VHfCN (I-4m2, No. 119) was studied in r2SCAN+SOC, where its ΔEf equals -1.1 eV per atom.

Ga3P2As (P3m1, No. 156) was studied in HSE06 (remark: doubtful: it includes the strain energy of another functional's geometry), where its ΔEf equals -0.5 eV per atom.

WPtAu (P4/nmm, No. 129) was studied in PBEsol, where its ΔEf equals -0.1 eV per atom.

Within HSE06, MgSeO4 (Pmn21) (remark: doubtful: it includes the strain energy of another functional's geometry) is found to have a ΔEf of -1.4 eV per atom. Experimentally, MgSeO4 (phase not stated) has a formation enthalpy of -968.04 kJ/mol (298 K).

Within r²SCAN, AlNiP (P4/nmm, No. 129) is found to have a ΔEf of -0.4 eV per atom.

Within OFR2, Mg5ZnTe2SSe3 (P1, No. 1) is found to have a ΔEf of -1.1 eV per atom.

Within PET-MAD-S 1.6 (machine-learned potential), RhCu2Ga (P4/mmm, No. 123) is found to have a ΔEf of -0.3 eV per atom.

Within r²SCAN, tetrarooseveltite (BiAsO4) is found to have a ΔEf of -1.4 eV per atom. In the lab, BiAsO4 (phase not stated) shows a formation enthalpy of -795.21 kJ/mol (298.15 K).

Within LDA, CaCo2Si2N (I4/mmm) (remark: doubtful: it includes the strain energy of another functional's geometry) is found to have a ΔEf of -0.9 eV per atom.

Sn2GeSi5 (P3m1, No. 156) was studied in PET-OMat-S (machine-learned potential), where its ΔEf equals 0.1 eV per atom.

KNaIn2Br4 (P2/m) was studied in MACE-MPA-0 (machine-learned potential), where its ΔEf equals -1.3 eV per atom.

Ru5Ga (Cmmm, No. 65) was studied in MACE-MPA-0 (machine-learned potential), where its ΔEf equals 0.0 eV per atom.

Within TPSS, Be5CdTe6 (P31m, No. 157) (remark: doubtful: it includes the strain energy of another functional's geometry) is found to have a ΔEf of -0.3 eV per atom.

LiBSiO4 (I-4) was studied in LAK (remark: doubtful: it includes the strain energy of another functional's geometry), where its ΔEf equals -2.8 eV per atom.

CaPb2I6 (C2/m, No. 12) was studied in LDA, where its ΔEf equals -1.3 eV per atom.

Ca2MgS3 (P-3m1, No. 164) was studied in vdW-DF-C09, where its ΔEf equals -2.3 eV per atom.

Within RPA@r2SCAN, CsI3 (R-3m, No. 166) is found to have a ΔEf of -1.1 eV per atom. Experiment gives CsI3 (Pnma) a formation enthalpy of -361.9 kJ/mol (298.15 K, National Bureau of Standards evaluation of measurements).

LiBTiO4 (I-4, No. 82) was studied in r²SCAN, where its ΔEf equals -2.8 eV per atom.

Within PBEsol, K2YBiSeS3 (Pm, No. 6) is found to have a ΔEf of -1.4 eV per atom.

Sr2Sn4Te5S (C2/m, No. 12) was studied in LDA, where its ΔEf equals -0.8 eV per atom.

Within r²SCAN, Pb2CuAuO4 (P4/mmm, No. 123) is found to have a ΔEf of -0.7 eV per atom.

ZrNi4Cu (F-43m, No. 216) was studied in PBEsol, where its ΔEf equals -0.4 eV per atom.

Sr2GeTe2F2 (P-4m2) was studied in SCAN+rVV10, where its ΔEf equals -2.3 eV per atom.

Within LDA, Rb2YScSe2S2 (P2/m, No. 10) is found to have a ΔEf of -1.8 eV per atom.